Computed values

* Cd2ZnS2Se in I-4m2, +1% biaxial strain in the (001) plane: DFT-r2SCAN calculated band gap 1.50 eV
* Sr2HfPbO6 in I4/m, #87: DFT-PBE me* 0.39 m_e
* antifluorite K2O in Fm-3m, #225, [111] axis strained uniaxially by -0.8%: DFT-PBEsol static relative permittivity 8.6; vs lab value: unstrained K2O (Fm-3m): static permittivity 16 (at 450 MHz)
* KBr in F-43m, #216: BLYP calculated band gap 4.13 eV; vs lab value: KBr (Fm-3m): band gap 7.4 eV